First-principles data

crystal, symmetry, case, method, remark, volume [Å³/atom], experiment
Ti₃TlNi₄O₁₂, R3̄, -, PBE+U, -, 11, -
BiSb3SeTe5, Imm2, +1.5% biaxial strain in the (001) plane, PBEsol, -, 31, -
Sn₅S₄Te, I4/m, -, SevenNet-l3i5 (machine-learned potential), -, 26, -
Ge₃N₄, I4̄3d, -, PET-OMAD-S (machine-learned potential), -, 11, -
SnGe₂SiO₈, C2/m, +1.5% biaxial strain in the (001) plane, MACE-MPA-0 (machine-learned potential), -, 10, -
MnP-type PdSn, -, -, AM05, -, 19, volume = 18.74 Å³/atom (diffraction)
NiAs-type CrTe, -, -, SevenNet-0 (machine-learned potential), not the ground state, 23, volume = 21.31 Å³/atom (diffraction)
AlAs, -, -0.5% biaxial strain in the (001) plane, GFN1-xTB (tight binding), -, 22, unstrained AlAs (F-43m): volume = 22.67 Å³/atom (diffraction)
CsCl-type CsI, Pm3̄m, -, r2SCAN, -, 49, volume = 47.62 Å³/atom (diffraction)
rock-salt NaCl, Fm-3m, -, rSCAN, -, 22, volume = 22.43 Å³/atom (diffraction)
SnSi₄Ge₅, I4̄m2, -0.5% uniaxial strain along [110], PBEsol, -, 22, -
NaYF₄, R3̄m, -, PET-MAD-S 1.6 (machine-learned potential), -, 14, -